Calculated properties

WC-type TeZr was studied in AM05, where its average volume per atom equals 23.2 Å³ per atom. Measurements on it find a volume of 23.68 Å³/atom (diffraction).

Cd4Se2STe (space group Cmmm) was studied in LDA, where its average volume per atom equals 21.9 Å³ per atom.

L10 FeNi was studied in r²SCAN, where its average volume per atom equals 11.2 Å³ per atom. In experiments on FeNi (P4/mmm), the volume is 11.49 Å³/atom (diffraction).

Within r2SCAN+D3(BJ), Sb2Se2Te (space group R-3m) is found to have an average volume per atom of 28.8 Å³ per atom. As measured, Sb2Se2Te (R3m) has a volume of 28.79 Å³/atom (diffraction).